First-principles data

Crystal & Symmetry & Case & Theory & Remark & Highest phonon wavenumber at q = 0 (without LO–TO splitting) [cm-1] & expt. \\
\hline
In2AlGaS4 & I-42m & - & BEEF-vdW & without LO-TO splitting & 436 & - \\
Pb$_5$SnTe$_6$ & C2/m & +2.25% biaxial strain parallel to (100) & PET-MAD-S 1.6 (machine-learned potential) & without LO-TO splitting & 104 & - \\
MgCdZn$_3$S$_5$ & R3m & +1% biaxial strain parallel to (0001) & r²SCAN & without LO-TO splitting & 392 & - \\
chalcostibite CuSbS$_2$ & - & +2.4% uniaxial deformation along [100] & HSE06 & without LO-TO splitting & 346 & CuSbS2 (chalcostibite, Pnma): highest zone-centre phonon = 335 cm⁻¹ (film, Raman) \\
NaHf$_2$N$_3$ & P$\bar{3}$m1 & - & BLYP & without LO-TO splitting & 617 & - \\
AgCu$_2$InSe$_4$ & I$\bar{4}$2m & in the unit cell of AgCd$_2$InSe$_4$ & PET-MAD-S 1.6 (machine-learned potential) & without LO-TO splitting & 163 & - \\
Al2BP2As & I-4m2 & - & r²SCAN & without LO-TO splitting & 638 & - \\
KZn4P2As & P4/mmm & in the unit cell of RbZn4P2As & MACE-MPA-0+D3(BJ) (machine-learned potential) & without LO-TO splitting & 299 & - \\
ReO3-type ScF$_3$ & - & - & r2SCAN+D3(BJ) & without LO-TO splitting & 475 & highest zone-centre phonon = 520 cm⁻¹ (powder, infrared absorption band) \\
Cs$_2$ZrCl$_4$Br$_2$ & C2/m & - & HSE06 & without LO-TO splitting & 302 & - \\
Ga$_6$AsP$_2$Sb$_3$ & C2/m & in the unit cell of In$_6$AsP$_2$Sb$_3$ & GGA-PBEsol & without LO-TO splitting & 209 & - \\
TiIr3O8 & R-3 & - & PET-MAD-S 1.6 (machine-learned potential) & without LO-TO splitting & 634 & - \\
MgRh2AgB & P4/mmm & - & SevenNet-l3i5 (machine-learned potential) & without LO-TO splitting & 634 & - \\
Mg$_2$CdZnO$_4$ & Cm & - & GGA-PBEsol & without LO-TO splitting & 557 & - \\
In$_2$CO & R$\bar{3}$m & - & r²SCAN & without LO-TO splitting & 545 & - \\
SrMg2InSn & I4mm & +3.6% shear strain between [110] and [001] & HSE06 & without LO-TO splitting & 234 & - \\
MoGeSi & Fdd2 & - & GGA-PBEsol & without LO-TO splitting & 362 & - \\
Ca4N2ClI & R-3m & +2.4% biaxial strain in the (11-20) plane & r²SCAN & without LO-TO splitting & 482 & - \\
Ge$_2$Bi$_2$O$_5$ & P$\bar{3}$m1 & - & r2SCAN+rVV10 & without LO-TO splitting & 395 & - \\
cotunnite-type CaF$_2$ & - & - & GGA-PBEsol & without LO-TO splitting & 419 & CaF2 (fluorite, Fm-3m): highest zone-centre phonon = 320 cm⁻¹ (Raman spectroscopy) \\
A15 Cr$_3$Ge & - & -3% biaxial strain parallel to (001) & SG4 & without LO-TO splitting & 375 & - \\
ScZrRuCo & F-43m & - & r²SCAN & doubtful: a missing or small moment may come from starting with too little spin, or none; without LO-TO splitting & 259 & - \\
WRu2Ag & Ama2 & - & MACE-MPA-0 (machine-learned potential) & without LO-TO splitting & 213 & - \\
GeSi$_6$C & P3m1 & +1% biaxial strain parallel to (0001) & r²SCAN & without LO-TO splitting & 641 & - \\